Calculated properties

rhombohedral BaBi2Se4 (R-3m, No. 166) / r2SCAN+rVV10 / volume per atom: 30.9 Å³ per atom
orthorhombic Ba2BiInS5 (Cmc21, No. 36) / r2SCAN+rVV10 / volume per atom: 27.2 Å³ per atom [experimental value: volume = 27.36 Å³/atom (293 K, diffraction)]
monoclinic Zn2Al2Te5 (C2, No. 5) / r2SCAN+rVV10 / volume per atom: 30.0 Å³ per atom
NaSr4GdAg6(AsO4)6 (P1) / r2SCAN meta-GGA / volume per atom: 14.7 Å³ per atom
monoclinic Y4Zr5W2C8 (C2/m, No. 12) / r2SCAN meta-GGA / volume per atom: 15.3 Å³ per atom
cubic Sr2Pa2O7 (Fd-3m, No. 227) / r2SCAN meta-GGA / volume per atom: 16.6 Å³ per atom
Cd7Zn2S8Cl2 (P-4m2) / r2SCAN+rVV10 / volume per atom: 24.1 Å³ per atom
tetragonal BaIn2Al2 (I4/mmm, No. 139) / r2SCAN+rVV10 / volume per atom: 26.4 Å³ per atom
tetragonal BaW6O12 (I4/m, No. 87) / r2SCAN meta-GGA / volume per atom: 12.2 Å³ per atom
PbLu6Bi9Te24 (R3m) / r2SCAN+rVV10 / volume per atom: 34.2 Å³ per atom
trigonal Sn2W8Se11S12 (P-3, No. 147) / r2SCAN+rVV10 / volume per atom: 21.1 Å³ per atom
SrGeTe2 (R-3m) / r2SCAN+rVV10 / volume per atom: 31.8 Å³ per atom